Simulation summary

formula; symmetry; case; method; remark; result; measured
Mg4NiRh3; R-3m, #166; Sn_Mg (next to 3 Ni and 5 Rh), 1 out of 16; PBEsol; -; electronic DOS in a window of about ±0.4 eV centered on the Fermi energy 0.518 states/eV per atom; -
Cu4Sc3Si4; C2/m, #12; -; OFR2; -; electronic DOS in a window of about ±0.4 eV centered on the Fermi energy 0.254 states/eV per atom; -
Mo5TiV6; Cmmm, #65; -; r2SCAN; -; electronic DOS in a window of about ±0.4 eV centered on the Fermi energy 1.069 states/eV per atom; -
Co3B; I-42m; -; PBEsol; -; "electronic DOS in a window of about ±0.4 eV centered on the Fermi energy 1.081 states/eV per atom; spin polarisation near the Fermi level -48.36 %; highest spin magnetic moment among all atomic sites 1.302 μB"; Co3B (Pnma): ordered moment = 1.116 μB (for Co, saturation magnetization)
Fe2P-type Pd2Si; -; Al_Pd (11-fold site), x_Al = 2.78%; r2SCAN; -; electronic DOS in a window of about ±0.4 eV centered on the Fermi energy 0.155 states/eV per atom; -
Al5InSc6; C2/m, #12; Cd_Al (site 3 of 3), 1 out of 10; HSE12s; -; electronic DOS in a window of about ±0.4 eV centered on the Fermi energy 0.402 states/eV per atom; -
C2GaTi4; Cmcm, #63; neutral Ga_C, supercell of 42 atoms; r²SCAN+SOC; -; electronic DOS in a window of about ±0.4 eV centered on the Fermi energy 0.495 states/eV per atom; -
Ge2Nb5Sn; Fmmm, #69; -; r²SCAN+D3(BJ)-ATM; -; electronic DOS in a window of about ±0.4 eV centered on the Fermi energy 0.415 states/eV per atom; -
ordered W0.5Mo1.5N; P-4m2, #115; -; HSE06; -; electronic DOS in a window of about ±0.4 eV centered on the Fermi energy 0.485 states/eV per atom; -
Nb4O5; P42/nmc, #137; N_O (site 1 of 2), 1 out of 20; r2SCAN; -; electronic DOS in a window of about ±0.4 eV centered on the Fermi energy 0.327 states/eV per atom; -
AgInSr; P31m, #157; Pd_Ag (next to 3 In and 6 Sr), 1 out of 9; r2SCAN; -; electronic DOS in a window of about ±0.4 eV centered on the Fermi energy 0.542 states/eV per atom; -
YbRu2Ge2; I4/mmm; -; r2SCAN; doubtful; electronic DOS in a window of about ±0.4 eV centered on the Fermi energy 3.002 states/eV per atom; -